Simulation summary

rev-vdW-DF2 gives β-SnSe a volume of 26.8 Å³ per atom. When SnSe (Fm-3m) is measured, the volume is 27.27 Å³/atom (diffraction). LDA predicts that LaAgO2 (R-3m, rhombohedral) (under an applied pressure of 5 GPa) has a volume of 17.9 Å³ per atom.